DFT results

InAlO3 (P63/mmc, hexagonal), keeping the InGaO3 lattice
functional: PBEsol
calculated direct gap E_g,dir: 2.071 eV

Hf2ZrSnO8 (Pmm2)
functional: HSEsol
calculated direct gap E_g,dir: 4.071 eV

ordered InP0.75As0.25 (Cm, monoclinic), (001)-plane biaxial strain: +1.5%
functional: HSE06@PBE
calculated direct gap E_g,dir: 0.796 eV

antifluorite Na2Se (Fm-3m), -1% biaxial strain in the (110) plane
functional: GW (G0W0@PBE)
calculated direct gap E_g,dir: 3.574 eV

ordered Sn0.5Si0.5O2 (Cmmm, orthorhombic)
functional: GW (G0W0@PBE)
calculated direct gap E_g,dir: 4.409 eV

ordered Mg0.2Zn0.8O (R3m, rhombohedral), under biaxial strain of +1% in the (0001) plane, other dimensions fixed
functional: PBEsol0
calculated direct gap E_g,dir: 3.268 eV
lab value: Mg0.2Zn0.8O (alloy, Fm-3m): smallest direct gap = 4.73 eV (film, abstract says band gap)

hexagonal diamond (C)
functional: GW (G0W0@PBE)
calculated direct gap E_g,dir: 6.739 eV
lab value: C (diamond, Fd-3m): smallest direct gap = 7.12 eV (single crystal, 133 K, reflectance)

Ga6P5As (Cm, monoclinic)
functional: PBEsol
calculated direct gap E_g,dir: 1.394 eV

CdP2 (I4122, tetragonal), [110]–[001] shear strain: +3%
functional: r2SCAN
calculated direct gap E_g,dir: 1.761 eV
lab value: unstrained CdP2 (P43212): band gap = 2.02 eV (single crystal, 293 K)

ordered Sn0.125Ge0.125Si0.75 (Pm, monoclinic), +0.75% [010] uniaxial strain
functional: PBEsol
calculated direct gap E_g,dir: 0.297 eV

Sr3HfTi2O9 (P4/mmm, tetragonal), (110)-plane biaxial strain: +0.8%
functional: TPSS
calculated direct gap E_g,dir: 2.170 eV

wurtzite AlN
functional: LDA
calculated direct gap E_g,dir: 4.196 eV
lab value: band gap = 6.2 eV (2H, direct)

In4Al2As3Sb3 (C2, monoclinic)
functional: RPBE
calculated direct gap E_g,dir: 0.233 eV

ScAl3O6 (P-3m1), -2% biaxial strain in the (0001) plane
functional: HSE06
calculated direct gap E_g,dir: 6.333 eV

ZnSiN2 (P3m1, trigonal), under biaxial strain of +2.4% in the (0001) plane, other dimensions fixed
functional: B3LYP
calculated direct gap E_g,dir: 2.050 eV

ordered In0.5Ga0.5P (P3m1, trigonal), +2% [11-20] uniaxial strain
functional: GW (G0W0@PBE)
calculated direct gap E_g,dir: 1.191 eV
lab value: unstrained In0.5Ga0.5P (alloy, F-43m): band gap = 1.98 eV

Li2VNbO6 (R-3, rhombohedral)
functional: HSE06
calculated direct gap E_g,dir: 2.487 eV

zinc-blende CdS
functional: PBEsol+U
calculated direct gap E_g,dir: 0.971 eV
lab value: band gap = 2.4 eV (zincblende, 300 K, direct)

Li8GeO6 (P63cm)
functional: r2SCAN
calculated direct gap E_g,dir: 4.388 eV

Rb2FCl (Pma2), -1.5% uniaxial strain along [100]
functional: PBE
calculated direct gap E_g,dir: 4.747 eV

berlinite (AlPO4), under biaxial strain of +1.6% in the (0001) plane, other dimensions fixed
functional: PBE0@PBE
calculated direct gap E_g,dir: 8.396 eV

Bi2Se3, freestanding sheet
functional: HSE06@PBE
calculated direct gap E_g,dir: 1.790 eV

Se (P3121), -2% biaxial strain in the (0001) plane
functional: r2SCAN+D3(BJ)
remark: doubtful: it relaxed to a cell whose proportions differ from the given one's by over 8%
calculated direct gap E_g,dir: 1.033 eV
lab value: unstrained Se (P3221): smallest direct gap = 1.95 eV (at an unstated temperature)

ordered K0.5Li0.5NbO3 (R3, rhombohedral), keeping the LiAgNb2O6 lattice
functional: WC
calculated direct gap E_g,dir: 3.545 eV

ordered Mg0.25Cd0.25Zn0.5O (P3m1, trigonal), +1% [11-20] uniaxial strain
functional: HSE06@PBE
calculated direct gap E_g,dir: 1.921 eV

ZnGeCl6 (R-3, rhombohedral), keeping the ZnSnCl6 lattice
functional: HSE06@PBE
calculated direct gap E_g,dir: 2.272 eV

ordered Sb2Se1.5Te1.5, freestanding sheet
functional: PBEsol
calculated direct gap E_g,dir: 0.575 eV

OsRuAs4 (P2/m, monoclinic), uniaxial ε_[001] = +1.5%, ε_⊥ = 0
functional: HSE06
remark: doubtful: the step to a band edge, which was taken from another method's bands, may not hold here
calculated direct gap E_g,dir: 1.565 eV

MgZnSiO4 (Imma, orthorhombic), +1.2% [010] uniaxial strain
functional: PBEsol
calculated direct gap E_g,dir: 3.002 eV

3C-SiC (F-43m)
functional: r2SCAN
calculated direct gap E_g,dir: 5.048 eV
lab value: smallest direct gap = 6.0 eV (3C, 298 K)

LaLuO3 (P21/m, monoclinic)
functional: PBE0@PBE
calculated direct gap E_g,dir: 6.829 eV
lab value: LaLuO3 (perovskite, Pnma): optical gap = 5.6 eV

SnSi2O6 (C2, monoclinic), -0.5% [100] uniaxial strain
functional: PBE
calculated direct gap E_g,dir: 3.416 eV